Compound, Space group, Case, expt., Theory, Result
tetragonal BaO2, I4/mmm, at 5 GPa, "BaO2 (C11, I4/mmm) at ambient pressure: a = 3.79 Å; BaO2 (tetragonal, I4/mmm) at ambient pressure: density 5.43 g/cm³", PBEsol, a-axis length 3.707 Å; calculated density 6.180 g/cm³; average nearest-neighbor distance ⟨d_NN⟩ 1.839 Å; minimum first-shell coordination distance d_min of O 1.471 Å; longest center-to-vertex distance in the O coordination polyhedron 1.471 Å; volumetric strain -5.344 %
ScAuGe, P63mc, -, "a = 4.308, c = 6.846 Å (diffraction)", r2SCAN, a-axis length 4.324 Å; lattice constant c 6.912 Å; calculated density 9.335 g/cm³; average nearest-neighbor distance ⟨d_NN⟩ 2.676 Å